Within PET-OMat-S (machine-learned potential), RuTaO4 (space group Cmmm) (remark: without LO-TO splitting) is found to have a highest zone-center phonon of 704 cm⁻¹.
Au2CuSn (space group Pmm2) was studied in MACE-MPA-0 (machine-learned potential) (remark: without LO-TO splitting), where its highest zone-center phonon equals 152 cm⁻¹.
Within r2SCAN+D3(BJ)-ATM, ScIn2AlN4 (space group Fmmm) is found to have a formation energy of -0.79 eV per atom.
Within MACE-MPA-0 (machine-learned potential), MgCuSSe (space group P3m1) is found to have a volume of 22.4 Å³ per atom.
Within PET-MAD-S 1.6 (machine-learned potential), SnSi5Ge6 (space group P3m1) (remark: without LO-TO splitting) is found to have a highest zone-center phonon of 407 cm⁻¹.
Within PET-OMAD-S (machine-learned potential), NbW (space group Cmmm) is found to have an energy relative to the P21/m structure of 2.73 meV/atom.
Within PET-MAD-S 1.6 (machine-learned potential), ScYN2 (space group P3m1) is found to have a formation energy of -2.06 eV per atom.
CuInTe2 (space group I-42d) (+2.25% biaxial strain in the (110) plane) was studied in PBE+D4, where its energy relative to the unstrained cell equals 7.995 meV/atom and its mean in-plane stress, positive in tension equals 1.831 GPa.
HfNi12Al3 (space group P4/mmm) was studied in GGA-PBE, where its formation energy equals -0.46 eV per atom.
Measurements on ZnSe (P63mc) find a volume of 22.39 Å³/atom (diffraction). wurtzite zinc(II) selenide was studied in CHGNet 0.3.0 (machine-learned potential), where its volume equals 23.7 Å³ per atom.
Within GGA-PBEsol, Ti3Hf2C2N3 (space group Cm) is found to have a shortest distance from N to its first shell of neighbours of 2.144 Å and a longest distance from N to its first shell of neighbours of 2.254 Å.
Sr2RuSnO6 (space group C2/m) (+3% uniaxial strain along [001]) was studied in GGA-PBE, where its volume equals 13.3 Å³ per atom.
zirconium titanate (space group I-4m2) (+3% uniaxial strain along [001]) was studied in CHGNet 0.3.0 (machine-learned potential), where its energy relative to the unstrained cell equals 2.937 meV/atom and its uniaxial stress, positive in tension equals 2.640 GPa.
Within MACE-MPA-0 (machine-learned potential), ZnSiN2 (space group R3m) is found to have a shear modulus (Hill average) of 86.73 GPa, a Young's modulus (Hill average) of 221.0 GPa, an elastic constant C11 of 294.4 GPa, an elastic constant C12 of 105.5 GPa, an elastic constant C13 of 75.31 GPa and an elastic constant C33 of 367.7 GPa.
Within MACE-MPA-0 (machine-learned potential), BaAl2PbO6 (space group P4/mmm) (remark: without LO-TO splitting) is found to have a highest zone-center phonon of 616 cm⁻¹.
cubic trilithium bismuthide was studied in RPBE, where its volume equals 19.7 Å³ per atom.
Within GFN1-xTB (tight binding), Ga6N5P (space group P3m1) is found to have an elastic constant C44 of 33.17 GPa.
As measured, SiC (β, cubic, F-43m) has a formation enthalpy of -65.3 kJ/mol, or -0.338 eV/atom (298 K). SiC (space group Cm) was studied in r²SCAN, where its formation energy equals 0.18 eV per atom.
Within PET-MAD-S 1.6 (machine-learned potential), a freestanding sheet of Ge2CO2 (-1.5% biaxial strain in its plane) is found to have a lowest optical phonon at the zone centre (negative if imaginary) of 172.1 cm⁻¹.
CuBiO2 (space group P3m1) was studied in GGA-PBE, where its lattice constant a equals 3.981 Å, its lattice constant c equals 4.878 Å, its density equals 7.552 g/cm³, its mean distance to the nearest neighbour equals 2.125 Å, its shortest distance from Cu to its first shell of neighbours equals 2.116 Å and its longest distance from Cu to its first shell of neighbours equals 2.338 Å.
GeSi5C6 (space group P3m1) (+1.5% uniaxial strain along [11-20]) was studied in GFN1-xTB (tight binding), where its volume equals 11.5 Å³ per atom.
Within DFT-LDA, Ag4I3Cl (space group Pm-3m) is found to have a volume of 24.3 Å³ per atom.
Zr5Al2C3 (space group R-3m) was studied in GGA-PBEsol, where its volume equals 16.2 Å³ per atom.
Within MACE-MPA-0 (machine-learned potential), Fe2Co3Ni (space group P3m1) (+3% biaxial strain in the (11-20) plane, other dimensions held) is found to have an energy relative to the unstrained cell of 23.22 meV/atom and a mean in-plane stress, positive in tension of 10.40 GPa.
Al2SeS (space group R3m) was studied in SevenNet-l3i5+D3(BJ) (machine-learned potential), where its shear modulus (Hill average) equals 11.15 GPa, its Young's modulus (Hill average) equals 28.72 GPa, its elastic constant C11 equals 96.23 GPa, its elastic constant C12 equals 33.11 GPa, its elastic constant C13 equals 1.67 GPa and its elastic constant C33 equals 16.66 GPa.
MoWSe6 (space group P4mm) was studied in GGA-PBE (remark: doubtful), where its density of states within about 0.2 eV of the Fermi level equals 0.324 states/eV per atom.
Na6InAuS4 (space group R-3) was studied in GGA-PBE, where its volume equals 25.8 Å³ per atom.
Within EAM (force field), Mo2Al (space group Fm-3m) is found to have a volume of 18.6 Å³ per atom.
Experimentally, unstrained PbSb2O6 (P-31m) has a refractive index of 1.92 (at 589 nm, along c, immersion in Cargille liquids). PbSb2O6 (space group P-31m) (+2.4% biaxial strain in the (10-10) plane, other dimensions held) was studied in GGA-PBEsol, where its lowest optical phonon at the zone centre (negative if imaginary) equals 51.91 cm⁻¹, its mean electronic relative permittivity equals 4.551 and its long-wavelength refractive index (mean over directions) equals 2.133.
When CuBiS2 (Pnma) is measured, the band gap is 1.65 eV. Within r2SCAN0, CuBiS2 (space group I-42d) is found to have a theoretical smallest direct gap of 2.051 eV.
LiBeN (space group P21/c) was studied in GGA-PBEsol, where its lattice constant a equals 4.516 Å, its lattice constant b equals 4.714 Å, its lattice constant c equals 5.792 Å, its density equals 1.978 g/cm³, its mean distance to the nearest neighbour equals 1.768 Å and its β of the conventional cell equals 125.3 °.
Experimentally, unstrained Li3N (P6/mmm) has a band gap of 2.2 eV (300 K). alpha-trilithium nitride (-1.5% biaxial strain in the (10-10) plane) was studied in GGA-PBE, where its theoretical band gap equals 1.10 eV.